DFT results

HSEsol gives the W-Cu-Ag-Ga compound W4CuAgGa2 (Pm) (-1.5% biaxial strain in the (001) plane) a calculated band gap of 0.00 eV.
HSE06 gives rutile MgF2 (+3% biaxial strain in the (110) plane, other dimensions held) a calculated band gap of 9.03 eV. As measured, unstrained MgF2 (P42/mnm) has a band gap of 12.4 eV (reflectance).
PBEsol+U gives Li4MnVP3O12 (P1) a calculated band gap of 1.84 eV.
PBEsol+DMFT predicts that the Mn-Fe-Pd-Ni compound Mn3Fe3PdNi (Cmcm) has a calculated band gap of 0.00 eV.
r2SCANh predicts that C44H34N2O6 (P-1) has a calculated band gap of 1.44 eV.
HSE06 gives the yttrium scandium aluminum oxide Y5ScAl2O2 (Amm2) a calculated band gap of 0.00 eV.
rev-vdW-DF2 gives SrMoO3 (Imma) a calculated band gap of 0.00 eV.
HSE06+D3(BJ) predicts that Pd2GeS6 (C2/m) has a calculated band gap of 1.05 eV.
DD-r2SCANH gives the strontium tungsten oxide SrWO4 (I41/amd) a calculated band gap of 7.88 eV.
r2SCAN+SOC gives Zr4MoIr3 (I4/mmm) a calculated band gap of 0.00 eV.
EV93 predicts that Pb4Cd2TeSSe4 (C2) (+1.6% biaxial strain in the (100) plane, other dimensions held) has a calculated band gap of 0.76 eV.
LC-ωPBE gives Al6SbAs5 (R3) a calculated band gap of 6.43 eV.